DFT results

1. Ba3Mg2Zn (space group P4/mmm), (101) surface, 11.7 Å film: r²SCAN work function φ 2.59 eV
2. AuSnAs (space group P3m1), (11-20) surface, 3.9 Å film: HSE work function φ 4.72 eV
3. Ca2RhZn3 intermetallic, (10-10) thin film, about 9 Å thick (on the ordered crystal's own axes): mBEEF work function φ 2.72 eV
4. molybdenum aluminum antimonide (MoAlSb), (100) thin film, about 9 Å thick, with Ga for the outermost Al: LDA work function φ 4.45 eV
5. MgPd3Au3 (space group P63/m), (10-11) surface, 7.6 Å film: WC work function φ 4.35 eV
6. zirconium copper silicide (ZrCu2Si2) (space group I4/mmm, tetragonal), (100) face, 7.4 Å film: HSE work function φ 4.66 eV
7. Y2Pt4InGa (space group P-3m1), (10-10) surface, 7.7 Å film: GGA-PBEsol work function φ 3.92 eV
8. FeSi2 (space group P4/mmm), (001) surface, 5.1 Å film: optB88-vdW work function φ 5.42 eV [experiment: FeSi2 (Cmce): work function 4.7 eV (film, ultraviolet photoelectron spectroscopy)]
9. MnFePtNi3 (space group P4mm), (110) surface, 3.7 Å film: HSE work function φ 4.54 eV
10. Mg2Pt intermetallic (space group I4/mcm, tetragonal), (101) face, 18.9 Å film: HSE work function φ 3.85 eV
11. Ru2RhAl3 intermetallic (space group P-3m1, trigonal), (10-10) face, 10.9 Å film: HSE work function φ 4.46 eV
12. V8Al (space group I4/mmm), (110) surface, 6.3 Å film: GGA-PBEsol work function φ 4.84 eV
13. L12-ordered CrPt3(111) surface, 8.9 Å film: HSE (remark: doubtful) work function φ 5.22 eV
14. IrRhNi2Al4 intermetallic, (11-20) thin film, about 8 Å thick ({110} on the underlying cubic axes), with Co for the outermost Al: r²SCAN work function φ 4.93 eV
15. Ta5Mo (space group C2/m), (100) surface, 19.6 Å film: r2SCAN+SOC work function φ 3.80 eV
16. SrScHfPt2, (100) film, about 9 Å thick, with Ni for the outermost Pt: r²SCAN (remark: doubtful) work function φ 3.15 eV